ZnAlAsSe in R3m (temperature: 300) was studied in r2SCAN+rVV10, where its c-axis phonon thermal conductivity κ_ph at T = 300 K (Boltzmann transport equation, r²SCAN meta-GGA) equals 17.13 W m-1 K-1 and its relative increase in κ_ph at T = 300 K with all elements monoisotopic (r²SCAN including dispersion forces) equals 4.7 %.

the SiTe2O8 (001) surface in P21 was studied in r2SCAN (remark: perhaps lowered by a distortion), where its E_surf equals 0.89 J/m².

Within r2SCAN+rVV10, Li2Sn2Te3 in R-3m is found to have a calculated smallest direct band-gap energy E_g,dir of 0.81 eV.

Zn4B6O13 in I-43m (temperature: 300, grain: 20) was studied in Boltzmann equation in PET-MAD, on a structure that the potential relaxed and DFT didn't, where its off-diagonal share of the lattice thermal conductivity at 300 K in an MLIP-based BTE calculation equals 2.10 %, its τ_4ph⁻¹/τ_tot⁻¹ for heat-carrying phonons at T = 300 K (machine-learned potential, Boltzmann equation) equals 5.0 %, its phonon mean free path at 50% cumulative lattice thermal conductivity at 300 K (BTE, machine-learning potential) equals 160.5 nm, its BTE-calculated a-axis lattice thermal conductivity κ_L at T = 300 K using a machine learning potential (MLP) equals 27.36 W m-1 K-1, its lattice thermal conductivity along the b axis at 300 K from the Boltzmann transport equation with a machine-learning potential equals 27.36 W m-1 K-1 and its c-axis lattice thermal conductivity at 300 K from the Boltzmann transport equation with a machine-learned potential equals 27.36 W m-1 K-1. Experimentally, it has a thermal conductivity of 30 W/(m K) (298 K).

ordered CsHg0.5Cd0.5Br3 in Fm-3m (temperature: 600, bands: hse06, doping: 21) was studied in r2SCAN's bands fitted to HSE06's (with spin-orbit coupling), where its band gap (+) or band overlap (−) of the band structure used, in HSE06 with SOC equals 0.58 eV.

Within r2SCAN, Ir2Sb5As in C2/m is found to have a total magnetic moment per atom of 0.00 Bohr magnetons per atom.

YIrTeS2 in Pnma was studied in r2SCAN, where its incompressibility equals 88 GPa.

Within r2SCAN, AgZnAl4 in P63/mmc is found to have a volumetric mass density of 4.88 g/cm^3, a decomposition energy (negative if stable) of 25 meV/atom, a crystal binding energy relative to isolated atoms of 3.11 eV/atom and a density of states at the Fermi level of 0.33 per eV per atom.

Within r2SCAN, TaON in Pbca is found to have an incompressibility of 247 GPa.

CuMg2AlS4 in Pmn21 was studied in DD-RSH-CAM with spin-orbit coupling, where its calculated bandgap difference (lowest direct − fundamental, DD-RSH-CAM) equals 0.01 eV.

Within r2SCAN, CeHf7O16 in P1 is found to have a volumetric mass density of 9.56 g/cm^3, a decomposition energy (negative if stable) of 35 meV/atom and a crystal binding energy relative to isolated atoms of 7.67 eV/atom.

Within r2SCAN, at 300 K with vibrations, LiPd2Be15 in P-6m2 is found to have a V(300 K) from r2SCAN with phonon contributions of 9.27 A^3/atom.

Within r2SCAN, with HSE06's ε∞, Cr4Ti5GeO18 in P1 is found to have an ω_max(Γ) with LO–TO splitting of 857 1/cm and a Δn(0) of 2.42.

NaMoO2 in P-1 was studied in HSE06, where its calculated band-gap energy equals 1.90 eV.

Within r2SCAN, Mg4RhAu6Ga6 in Im-3m is found to have a cell volume per atom of 17.1 A^3/atom.

the C2H6B2F2 (2-21) surface in P-1 was studied in r2SCAN+D4, where its E_surf equals 0.10 J/m².

rutile (TiO2) was studied in G0W0@r2SCAN, where its offset of the lowest direct bandgap above the fundamental bandgap in one-shot GW before excitonic corrections equals 0.03 eV.

BaMg2Bi2 in Pnma was studied in HSE06+D3, where its total magnetic moment per atom equals 0.00 Bohr magnetons per atom.

Within r2SCAN+rVV10, CsPbF3 in Ima2 is found to have a cell volume per atom of 21.0 A^3/atom. Experimentally, CsPbF3 (Pm-3m) has a volume of 22.12 Å³/atom (diffraction).

The (131) surface of Hf5MoN6 in C2/m was studied in r2SCAN, where its work function equals 2.30 eV.

Li2CrO3 in Fddd was studied in r2SCAN+U, where its ΔE_f equals -2.23 eV/atom.

Within PBEsol, ZnZr2WO8 in I-42m is found to have a ΔE_f of -2.62 eV/atom.

CaNd3Te4 in R-3m was studied in r2SCAN, where its ω_p,mid/ω_p,max (principal values) equals 1, its solar absorptivity of a planar surface equals 62 %, its luminous transmittance in daylight (200 nm film) equals 3 %, its LSPR quality factor −ε′/ε″ (λ = 555 nm) equals 0.00, its reflectance at 555 nm equals 15 % and its variation of reflectance R with polarisation at 555 nm equals 6 points.

NiGa2O4 in Imma was studied in r2SCAN+U, where its maximum local magnetic moment equals 1.69 μ_B, its spontaneous magnetization equals 0.00 T and its min(E_non-FM) − E_FM equals -6 meV per magnetic atom.

BaTiTeO6 in Pmc21 was studied in HSE06, where its calculated band-gap energy equals 3.15 eV.

Within r2SCAN, TlPdTe in Pnma is found to have an incompressibility of 59 GPa.

RbSbO2 in C2/c was studied in r2SCAN+rVV10, where its volumetric mass density equals 4.92 g/cm^3 and its crystal binding energy relative to isolated atoms equals 4.01 eV/atom.

Within Boltzmann equation in r2SCAN+U, HgNiO2 in R-3m (temperature: 300) is found to have an average frequency-normalised phonon broadening at 300 K from r2SCAN+U Boltzmann transport calculations of 1.44 % and an off-diagonal share of the phonon thermal conductivity at 300 K in an r2SCAN+U BTE calculation of 0.60 %.

TiSnO4 in Cmmm was studied in r2SCAN, where its volumetric mass density equals 5.66 g/cm^3 and its decomposition energy (negative if stable) equals 24 meV/atom.

BaIn2O4 in Pna21 was studied in r2SCANh, where its calculated band-gap energy equals 2.99 eV. Experimentally, BaIn2O4 (monoclinic, P21/c) has a band gap of 2.8 eV (powder, diffuse reflectance).

Within r2SCAN, ordered Rb0.25K0.75HgSbTe2.5Se0.5 in Pm is found to have a modulus of rigidity (G) of 6 GPa and a Young's modulus (Y) of 16 GPa.

Within r2SCAN, In6Ga in Pbcm is found to have an ω_p,mid/ω_p,max (principal values) of 0.86, a solar absorptivity of a planar surface of 11 %, a luminous transmittance in daylight (10 nm film) of 14 %, a LSPR quality factor −ε′/ε″ (λ = 633 nm) of 2.37, a reflectance at 633 nm of 89 % and a variation of reflectance R with polarisation at 633 nm of 4 points.